DFT results

When β-Ga2O3 (C2/m) is calculated with r2SCAN+rVV10, the E_form is -2.1 eV atom⁻¹. As measured, Ga2O3 (C2/m) has a formation enthalpy of -1083.5 kJ/mol (298 K).
When the Y12Co6Ag(110) surface (Im-3) is calculated with DFT-r2SCAN, the non-dissociative CH4 adsorption energy with the r2SCAN functional is -0.23 eV.
When Sc6AsS5 (C2/m) is calculated with DFT-r2SCAN, the crystallographic density D_x is 3.85 g/cm³, the energy relative to competing phases is 11 meV/atom, the E_coh is 5.50 eV atom⁻¹ and the density of states at the Fermi level is 0.50 per eV per atom.
When La6UO12 (R-3) is calculated with r2SCAN, at 300 K with vibrations, the equilibrium volume at 300 K (r2SCAN + phonons) is 16.85 Å^3/atom. Experimentally, La6UO12 (R-3) has a volume of 16.62 Å³/atom (diffraction).
We ran RPBE on the stannite Cu2CdGeTe4(001) surface (remark: relaxed again to a volume 9% larger than its try's) and found that its ΔE_COOH* (RPBE) is 0.56 eV, its ΔE_HCOO* (RPBE) is 0.17 eV and its ΔE_COOH* − ΔE_HCOO* calculated with RPBE is 0.392 eV.
We ran DFT-r2SCAN on TbFe2Al (P-3m1) (remark: 4f moments left out) and found that its maximum atomic magnetic moment μ_max is 2.69 μB, its magnetisation μ_0M is 0.75 T, its magnitude of the spin polarization at the Fermi level is 28 % and its energy by which FM order is favored over the best competing order is 11 meV per magnetic atom.
When Sc3RhC4 (C2/m) is calculated with DFT-r2SCAN, the modulus of rigidity is 126 GPa and the elastic modulus is 309 GPa.
When the SrSn2O3(010) surface (Pnma) is calculated with DFT-r2SCAN, the ionization energy is 3.6 eV.
We ran r2SCAN+rVV10 on the (001) surface of AgGa5Te8 (P-42m) and found that its ionization energy is 4.7 eV.
We ran DFT-HSE06 on Ca3Cu12CdSn16O48 (Fm-3) and found that its atomic volume is 11 Å^3/atom.
We ran DFT-r2SCAN on the Cu2ZnSiTe2Se2(101) surface (C2) and found that its surface energy per unit area is 0.4 J m-2.
We ran vdW-DF-cx on 1T-TaS2 (P-3m1) and found that its crystallographic density D_x is 7.24 g/cm³, its energy relative to competing phases is 23 meV/atom and its density of states at the Fermi level is 0.48 per eV per atom. As measured, it has a density of 7.1 g/cm³ (1s, pycnometry).
We ran DFT-PBEsol on Hf3SiC (Cmcm) and found that its bulk elastic modulus is 173 GPa.
When I-Cu2WSe4 is calculated with DD-r2SCANH with spin-orbit coupling, the excess of the smallest direct bandgap over the fundamental bandgap at the DD-r2SCANH level is 0.23 eV.
We ran vdW-DF-cx on InAsTe3 (R3m) and found that its magnetization M is 0.0 μB per atom.
We ran DFT-HSE06 on NiSnO3 (R-3) and found that its electronic contribution to the dielectric constant is 4.17, its lowest zone-center optical phonon frequency is 150 cm⁻¹ and its highest phonon frequency at Γ with the non-analytical term correction is 672 cm⁻¹.
When Mg8ZrSn7As16 (I-4) is calculated with HSEsol, the calculated energy gap is 1.5 eV.
When the Mg3Pd2Ga9(100) surface (Immm) is calculated with r2SCAN+rVV10, the vacuum work function is 4.4 eV.
When TiMoC2 (R-3m) is calculated with DFT-r2SCAN, the crystallographic density D_x is 6.85 g/cm³, the energy relative to competing phases is 109 meV/atom, the E_coh is 6.91 eV atom⁻¹ and the density of states at the Fermi level is 0.31 per eV per atom.
When IrO2 (P42/mnm) is calculated with DFT-PBEsol, the E_form is -0.9 eV atom⁻¹. As measured, it has a formation enthalpy of -240.16 kJ/mol (298 K).
When BiTiNbO6 (Pna21) is calculated with DFT-r2SCAN, the modulus of rigidity is 78 GPa and the elastic modulus is 196 GPa.
We ran evGW0 on alpha-quartz-type GaAsO4 (P3121) and found that its calculated energy gap is 7.0 eV.
When a neutral missing O atom (V_O) in BaMn2Ru4O11 (P63mc) is calculated with DFT-r2SCAN, the change in total cell magnetization due to one vacancy is 0.00 μB.
We ran DFT-HSE06 on Ba3In2O6 (I4/mmm) and found that its calculated energy gap is 2.1 eV. In experiments on it, the band gap is 2.8 eV (tetragonal, powder).
When Ag7ZnCr8Zr8S32 (Fmm2) is calculated with DFT-HSE06, the calculated energy gap is 0.0 eV.
We ran DFT-r2SCAN on the (101) surface of LaNi3Ge2 (Imma) (remark: on (101), with the saddle 0.09 eV below the gas) and found that its r2SCAN H2(g) dissociative chemisorption barrier is 0 eV.
We ran r2SCAN+rVV10 on the GeI2Cl(13-1) surface (C2/m) and found that its surface energy per unit area is 0.1 J m-2.
When the (100) surface of Hf5Zr5Ga6 (Amm2) is calculated with DFT-r2SCAN (remark: on the ZrGa side of (100), with the saddle 0.25 eV below the gas), the r2SCAN H2(g) dissociative chemisorption barrier is 0 eV.
We ran DFT-r2SCAN on Mg2CuAl (Cmcm) and found that its atomic volume is 17 Å^3/atom.
When TiNb2C3 (Immm) is calculated with DFT-r2SCAN, the modulus of rigidity is 215 GPa and the elastic modulus is 519 GPa.
We ran DFT-r2SCAN on Ca2FeIrO6 (P21/c) (remark: the crystal is unstable) and found that its O2 release energy is 1.86 eV per molecule.
When Tb4As3Se (I4/mmm) is calculated with r2SCAN+rVV10 (remark: 4f moments left out), the magnetization M is 0.0 μB per atom.